{"compound": "RbCrSe2O8", "space_group": "P-3m1, trigonal", "method": "PBE+U", "net magnetic moment [μB/atom]": 0.00}
{"compound": "SiO2 (silicon(IV) oxide)", "space_group": "P3_221, trigonal", "system": "9 GPa", "observed": "SiO2 (P3221) at ambient pressure: volume 12.54 Å³/atom (diffraction)", "method": "BKS (force field)", "volume [Å³/atom]": 10.9}
{"compound": "Zn2NiO3", "space_group": "P-3m1, trigonal", "method": "HSEsol", "largest spin moment on one atom [μB]": 1.703}
{"compound": "TiMoNi4", "space_group": "F-43m, cubic", "method": "PET-OMat-S (machine-learned potential)", "remark": "without LO-TO splitting", "highest zone-center phonon frequency [cm-1]": 408}
{"compound": "LiBeAs", "space_group": "P6_3/mmc, hexagonal", "method": "PBE", "formation energy [eV/atom]": -0.45}
{"compound": "ZnCdTe2", "space_group": "P4/mmm, tetragonal", "method": "PBE", "volume [Å³/atom]": 26.6}
{"compound": "NiCrS2Br2", "system": "atomically thin sheet", "method": "r2SCAN", "work function [eV]": 5.73}
{"compound": "L12 lanthanum tristannide", "space_group": "Pm-3m, cubic", "method": "PBE", "Drude plasma energy (mean over directions) [eV]": 6.783, "resistivity times mean free path, ρλ (mean over directions) [10⁻¹⁶ Ω m²]": 9.929}